Computed values

crystal  symmetry  case  functional  remark  result  lab value
pyrochlore-type In$_2$Si$_2$O$_7$  -  -  DFT (r2SCAN)  -  ε$_{inf}$ 3.89; vibrational part of the static dielectric constant 14.3; real part of the refractive index 1.97; double refraction 0.000; sub-gap reflectivity R 0.107; α$_{el}$ 12.3 Å³ per formula unit  -
MnTiO$_3$-II  -  -  r2SCAN+U  -  net magnetic moment μ 0.00 μ_B/atom  -
orthorhombic In2 S2 Se2 Sr1  Cccm  valence-band holes  HSE06 + spin-orbit coupling  -  Seebeck coefficient at 900 K and a carrier concentration of 1e+18 cm⁻³ 730 uV/K; Seebeck coefficient at 900 K and a carrier concentration of 1e+19 cm⁻³ 532 uV/K; Seebeck coefficient at 900 K and a carrier concentration of 1e+20 cm⁻³ 336 uV/K; Seebeck coefficient at 900 K and a carrier concentration of 1e+21 cm⁻³ 151 uV/K  -
K2SO3  P-3m1  electrons  r2SCAN + spin-orbit coupling  -  Seebeck coefficient at 300 K and a carrier concentration of 1e+18 cm⁻³ -655 uV/K; Seebeck coefficient at 300 K and a carrier concentration of 1e+19 cm⁻³ -458 uV/K; Seebeck coefficient at 300 K and a carrier concentration of 1e+20 cm⁻³ -267 uV/K; Seebeck coefficient at 300 K and a carrier concentration of 1e+21 cm⁻³ -118 uV/K  -
CoRu3  P-6m2  -  DFT-PBEsol  -  a-axis resistivity at 300 K 9.4 micro-ohm cm; c-axis resistivity at 300 K 11 micro-ohm cm  -
AgZn2AlS4  I-42m  -  DFT (r2SCAN)  -  static k value 8.3  -
Rb3MnO3  P21/c  -  r2SCAN+U  -  root-mean-square displacement of oxygen atoms along a at 298 K 0.129 Å; O rms displacement from equilibrium along b, ⟨u_b²⟩^(1/2), at 298 K 0.118 Å; rms vibrational amplitude of oxygen in the c direction at 298 K 0.125 Å  -
Zn2Ge2As3P  C2  electrons  HSE06 + spin-orbit coupling  -  Seebeck coefficient at 300 K and a carrier concentration of 1e+18 cm⁻³ -297 uV/K; Seebeck coefficient at 300 K and a carrier concentration of 1e+19 cm⁻³ -184 uV/K; Seebeck coefficient at 300 K and a carrier concentration of 1e+20 cm⁻³ -95 uV/K; Seebeck coefficient at 300 K and a carrier concentration of 1e+21 cm⁻³ -41 uV/K  -
cubic Se3 Te1 Zn4  P-43m  -  r2SCAN+rVV10  -  mean Zn on-site force constant 98 N/m; mean Te on-site force constant 151 N/m; mean Se on-site force constant 135 N/m  -
SrAu2  Imma  -  PBEsol + spin-orbit coupling  -  electron–phonon coupling constant λ 0.24; proportion of the total e-ph coupling strength λ carried by the three lowest-lying branches 27 %; T$_c$ 0.00 K; T$_c$ (anisotropic) 0.00 K; phonon-enhanced Sommerfeld coefficient 2.8 mJ/(K² mol of formula units); electronic density of states N(E$_F$) for both spin directions 0.32 per eV per atom  -
trigonal Mn1 O6 Te1 Zn1  P-31c  temperature: 600 K  r2SCAN+U  -  phononic part of the thermal conductivity 4.0 W/m-K; isotopically pure lattice thermal conductivity 4.0 W/m-K; lattice thermal conductivity including grain-boundary scattering (100 nm grains) 3.2 W/m-K; lattice thermal diffusivity 1.1 mm²/s; volumetric specific heat at constant volume 3.52 MJ/(m³ K); heat-capacity-weighted anharmonic phonon linewidth as a percentage of frequency 3.1  -
tetragonal Ge3 Ta5  I4/mcm  temperature: 300 K  DFT (r2SCAN)  -  median mean free path of heat-carrying phonons 37 nm; median speed of heat-carrying phonons 2.6 km/s; κ-weighted median phonon relaxation time 15 ps  -
monoclinic Cu2 S1 Te2 Zr1  C2/m  temperature: 300 K  DFT (r2SCAN)  -  median mean free path of heat-carrying phonons 61 nm; median speed of heat-carrying phonons 1.9 km/s; κ-weighted median phonon relaxation time 31 ps  -
Ruddlesden-Popper Sr$_3$Fe$_2$O$_6$  -  temperature: 600 K  r2SCAN+U  -  50% thermal conductivity accumulation frequency at 100 nm grain size 85 cm^-1; 90% thermal conductivity accumulation frequency at 100 nm grain size 384 cm^-1  -
hexagonal Be3 F9 Rb1 Zn1  P-6c2  -  DFT (r2SCAN)  -  ordinary index of refraction n$_o$ (E ⊥ c) 1.374; n (E ∥ c) 1.367  -
uklonskovite (NaMg(SO$_4$)F·2H$_2$O)  -  valence-band holes  HSE06 + spin-orbit coupling  The holes are so heavy that they may hop rather than move in bands, which the calculation assumes  Seebeck coefficient at 900 K and a carrier concentration of 1e+18 cm⁻³ 828 uV/K; Seebeck coefficient at 900 K and a carrier concentration of 1e+19 cm⁻³ 630 uV/K; Seebeck coefficient at 900 K and a carrier concentration of 1e+20 cm⁻³ 431 uV/K; Seebeck coefficient at 900 K and a carrier concentration of 1e+21 cm⁻³ 232 uV/K  -
trigonal B2 F2 Ge1 O3  P31m  -  r2SCAN+rVV10  -  NN B–F separation 1.39 Å; NN B–O separation 1.48 Å; NN Ge–O separation 2.05 Å  -
Ca2MgBi2  Cmc21  holes  r2SCAN + spin-orbit coupling  The undoped crystal's own electrons and holes change the coefficient by 10 μV/K or more up to 10¹⁸ per cm³ at 300 K, up to 10¹⁹ at 600 K and up to 10¹⁹ at 900 K, and the second set's often at heavier doping and lower temperature too. Those values, of which some even have their sign reversed, hang on the gap, and on giving electrons and holes the same relaxation time. r2SCAN usually makes a gap too narrow. HSE06 gives these bands a gap of 0.20 eV  highest power factor normalised by the relaxation time at 300 K 2.1 ×10¹⁰ W/(m K² s); highest power factor normalised by the relaxation time at 600 K 7.3 ×10¹⁰ W/(m K² s); highest power factor normalised by the relaxation time at 900 K 14 ×10¹⁰ W/(m K² s)  -
rhombohedral C4 Mg3 O12 Sn1  R32  valence-band holes  r2SCAN + spin-orbit coupling  The holes are so heavy that they may hop rather than move in bands, which the calculation assumes  Seebeck coefficient at 600 K and a carrier concentration of 1e+18 cm⁻³ 802 uV/K; Seebeck coefficient at 600 K and a carrier concentration of 1e+19 cm⁻³ 604 uV/K; Seebeck coefficient at 600 K and a carrier concentration of 1e+20 cm⁻³ 405 uV/K; Seebeck coefficient at 600 K and a carrier concentration of 1e+21 cm⁻³ 205 uV/K  -
monoclinic B2 Be2 Ca1 F1 Na1 O6  Cc  -  DFT (r2SCAN)  -  calculated minimum vertical gap between the valence and conduction bands 6.15 eV  -
MgCdTe2  I-42d  -  DFT (r2SCAN)  -  powder d$_{eff}$ 24.0 pm/V; largest nonlinear optical coefficient d with fundamental and second harmonic polarised in the same direction 32.8 pm/V; Miller coefficient 0.191 pm/V  -
Nb2Ru3Sn2  R3m  -  HSE06 + spin-orbit coupling  -  S$_{undoped}$(600 K) -253 uV/K; S$_{undoped}$(900 K) -155 uV/K  -
AgCuF6  R-3  at 600 K  DFT (r2SCAN)  -  lattice thermal conductivity along the a axis within a single 100 nm grain 3.2 W/m-K; intragranular κ$_{lat}$ along the b axis (grain size 100 nm) 3.2 W/m-K; intragranular κ$_{lat}$ along the c axis (grain size 100 nm) 4.6 W/m-K  -
orthorhombic Fe4 O5  Cmcm  -  r2SCAN+U  -  atomic volume 10.0 A^3/atom  volume = 9.94 Å³/atom (diffraction)